Computed values

DFT-PBEsol run on Cu₂CoSiS₄ (I4̄2m) finished: DOS within ~0.4 eV of EF = 0.424 states/eV per atom, maximum site-projected spin moment = 1.876 Bohr magnetons
DFT (LDA) run on Ca₂ZrSnO₆ (Fm3̄m) finished: formation energy = -3.00 eV atom⁻¹
DFT (LDA) run on ordered SnS₁.₇₅Se₀.₂₅ (R3m) finished: a-axis length = 7.321 Å, cell parameter along the c axis = 17.73 Å, density ρ = 4.711 g/cm3, nearest-neighbor distance averaged over all atoms = 2.568 Å, shortest S nearest-neighbour distance = 2.556 Å, longest S–neighbour distance in the first coordination sphere = 2.566 Å
DFT-PBE run on magnesium oxide (Pm3̄n) (remark: without LO-TO splitting) finished: ω_max(Γ) = 671 cm^-1 [experiment: MgO (rocksalt, Fm-3m): highest zone-centre phonon 396 cm⁻¹ (single crystal, 300 K, infrared spectroscopic ellipsometry)]
MACE-MPA-0 (machine-learned potential) run on Ge2O3 (P21/c) finished: Hill shear modulus = 52.04 GPa, E_VRH = 132.5 GPa, Poisson's ratio from the Hill-averaged bulk and shear moduli = 0.273, aggregate compressional wave velocity VP = 5.493 km s⁻¹, transverse acoustic velocity vT in polycrystalline form = 3.068 km s⁻¹, θD^el = 449.1 K
DFT-PBEsol run on Ti12Zn2TlSn (P-6m2) finished: minimum optical phonon frequency ω_min at the Γ point (imaginary modes negative) = 79.53 cm^-1
PET-MAD-S 1.6+D3(BJ) (machine-learned potential) run on SnSSe (P3m1), on the lattice of GeSSe finished: stiffness matrix element C44 = 13.21 GPa
DFT-PBEsol run on thallium lead iodide (Cmcm), +4.5% shear deformation between [001] and [100] finished: directional harmonic mean hole mass ⟨1/mh*⟩⁻¹ = 0.823 m0
DFT-r2SCAN run on body-centered cubic gold finished: DOS within ~0.2 eV of EF = 0.273 states/eV per atom, mean Fermi speed = 14.64 10⁵ m/s
DFT-r2SCAN run on PbZnTe₂ (R3m) finished: atomic volume = 36.9 Å3/atom
HSE03 run on M'-type gadolinium tantalate finished: calculated VBM–CBM gap = 5.36 eV
DFT-r2SCAN run on rubidium-intercalated graphite (RbC₈), external pressure of 8 GPa (remark: doubtful) finished: DOS within ~0.4 eV of EF = 0.163 states/eV per atom
DFT-PBE run on SrMgO₂ (Pnma) (remark: doubtful: it includes the strain energy of another functional's geometry) finished: formation energy = -2.75 eV atom⁻¹
DFT-PBE run on NdFe9Si4 (I4/mcm) finished: a-axis length = 7.819 Å, cell parameter along the c axis = 11.51 Å
DFT-PBE run on germanium nitride (I4̄3d) finished: a-axis length = 6.874 Å, density ρ = 5.602 g/cm3, nearest-neighbor distance averaged over all atoms = 1.864 Å, shortest Ge nearest-neighbour distance = 1.864 Å, longest Ge–neighbour distance in the first coordination sphere = 1.864 Å [experiment: Ge3N4 (phase not stated): density 5.25 g/cm³ (300 K)]
DFT-PBE run on SnSiGe2O8 (P-1), -0.5% biaxial strain in the (001) plane finished: effective mass of electrons = 0.24 m0
MACE-MPA-0 (machine-learned potential) run on HFeO₂ (Pmn2₁), +2.25% shear deformation between [100] and [001] finished: elastic strain energy = 0.747 meV atom⁻¹, τ_shear = 1.218 GPa
rev-vdW-DF2 run on Pt₅SSe₆Te₃ (P3m1), under biaxial strain of -0.5% in the (0001) plane finished: atomic volume = 21.5 Å3/atom
DFT-PBEsol run on NaCd (Pmmn), -1.2% uniaxial strain along [100] finished: longest Na–neighbour distance in the first coordination sphere = 3.463 Å, mean transverse normal strain = 0.207 %
DFT-PBEsol run on ordered Cd₀.₅Hg₀.₅S (R3m) finished: a-axis length = 4.148 Å, cell parameter along the c axis = 20.26 Å, density ρ = 6.223 g/cm3, nearest-neighbor distance averaged over all atoms = 2.534 Å
MACE-MPA-0+D3(BJ) (machine-learned potential) run on ordered Sc₀.₈₇₅Al₀.₁₂₅N (Fmm2) finished: Hill shear modulus = 76.64 GPa, E_VRH = 200.1 GPa, Poisson's ratio from the Hill-averaged bulk and shear moduli = 0.305, aggregate compressional wave velocity VP = 8.583 km s⁻¹, transverse acoustic velocity vT in polycrystalline form = 4.545 km s⁻¹, θD^el = 648.4 K
DFT (LDA) run on 4H-silicon carbide (P6₃mc), +1.6% uniaxial deformation along [11̄00] finished: directional harmonic mean hole mass ⟨1/mh*⟩⁻¹ = 0.756 m0 [experiment: unstrained SiC (4H, P63mc): hole mass 1 m_e (300 K)]
PBE+D3(BJ) run on BiVS₄ (P2/m), +1.5% uniaxial deformation along [010], cell otherwise fixed (remark: doubtful: the average over energy may be far from the value at the Fermi level itself, and can even change the other way) finished: DOS within ~0.2 eV of EF = 0.363 states/eV per atom
PBE+SOC run on NaTlTe₂ (I4̄m2) (remark: doubtful) finished: DOS within ~0.2 eV of EF = 0.342 states/eV per atom, mean Fermi speed = 8.793 10⁵ m/s